Calculated properties

Within DFT (r2SCAN), LuSF (space group R-3m, no. 166) (+3.38% shear strain between [0001] and [11-20]) is found to have a lowest optical phonon at the zone centre (negative if imaginary) of 43.50 cm⁻¹, a mean electronic relative permittivity of 4.601 and a long-wavelength refractive index (mean over directions) of 2.145.
Within DD-r2SCANH, CaMnTeSO8 (space group P3m1, no. 156) is found to have a magnetic moment of 0.42 μB per atom.
Within LAK, Pb2SnHgTe4 (space group Cmmm) (remark: doubtful: it includes the strain energy of another functional's geometry) is found to have a formation energy of -0.20 eV per atom.
Within hybrid DFT (HSE06), Si2H7NS (space group Cc, no. 9) (remark: doubtful) is found to have a hole mass (harmonic mean over directions) of 1.726 m_e.
CFN (space group I4mm, no. 107) was studied in SevenNet-0+D3(BJ) (machine-learned potential), where its elastic constant C11 equals 25.72 GPa, its elastic constant C12 equals 33.55 GPa, its elastic constant C13 equals 3.49 GPa, its elastic constant C33 equals 82.83 GPa and its elastic constant C44 equals -4.54 GPa.
Within r2SCAN-L, VSCl (space group C2/m) (remark: doubtful: it includes the strain energy of another functional's geometry) is found to have a formation energy of -1.24 eV per atom.
Within PET-OMAD-S (machine-learned potential), Ag4InGa (space group Cmcm) (-1% biaxial strain in the (100) plane) is found to have a volume of 17.3 Å³ per atom.
Within rVV10, O (space group C2/c, no. 15) is found to have a volume of 12.8 Å³ per atom.
Hf6SnBi2 (space group P-62m, no. 189) (P-62m order with 42% unlike pairs) was studied in DFT-PBEsol, where its formation energy equals -0.18 eV per atom.
Within LDA (VWN), In2AlN2Sb (space group P-3m1) is found to have a density of states within about 0.2 eV of the Fermi level of 0.169 states/eV per atom.
Within DFT-PBEsol, Mg2Ge2P3As (space group Pm, no. 6) (P1 order with 58% unlike pairs) is found to have a formation energy of -0.20 eV per atom.
Within BEEF-vdW, ε-Cu3Sn (space group Pmmn, no. 59) is found to have a volume of 15.0 Å³ per atom. Experiment gives it a volume of 14.05 Å³/atom (diffraction).
MgNi2O4 (space group Fd-3m, no. 227) was studied in DFT (LDA) (remark: doubtful: it includes the strain energy of another functional's geometry), where its formation energy equals -1.63 eV per atom.
Within GFN1-xTB (tight binding), SiGe4C3 (space group I-42m, no. 121) (+3% biaxial strain in the (100) plane) is found to have a volume of 15.6 Å³ per atom.
Within hybrid DFT (HSE06), MgCd2ZnTe4 (space group R3m, no. 160) (R3m order with 20% unlike pairs) is found to have a calculated band gap of 1.76 eV.
Within PET-OMAD-S (machine-learned potential), Ni3Pd3Sn2 (space group P21/m, no. 11) (+1.5% shear strain between [001] and [010]) is found to have an energy relative to the unstrained cell of 0.575 meV/atom and a shear stress of 0.872 GPa.
Cr7Se8 (space group C2/m, no. 12) was studied in v2-sregTM, where its magnetic moment equals 1.52 μB per atom.
Within hybrid DFT (HSE06), Zn2SnSiAs4 (space group I-4, no. 82) is found to have a calculated smallest direct gap of 1.374 eV.
Within DFT (LDA), Mn6NO (space group R-3, no. 148) (remark: not the ground state; doubtful) is found to have a density of states within about 0.2 eV of the Fermi level of 1.484 states/eV per atom.
Within DFT-PBEsol, Fe5CoNi2 (space group I4/mmm, no. 139) (-1% biaxial strain in the (001) plane) is found to have a volume of 10.8 Å³ per atom.
Within DFT-PBEsol, Co5Pd2 (space group C2/m) (on the lattice of Co5Ni2) is found to have a magnetic moment of 1.25 μB per atom.
Within HISS, MnAlGe (space group Pmmn, no. 59) (spins 90° spiral) (remark: doubtful: it includes the strain energy of another functional's geometry) is found to have an energy relative to the parallel start of 143.6 meV per Mn atom.
Cu3TaS3Te (space group R3m, no. 160) was studied in hybrid DFT (HSE06), where its volume equals 22.8 Å³ per atom.
Within r2SCAN+rVV10, Bi5SbS4Te5 (space group P3m1) (+2% biaxial strain in the (0001) plane, other dimensions held) is found to have a calculated band gap of 0.36 eV.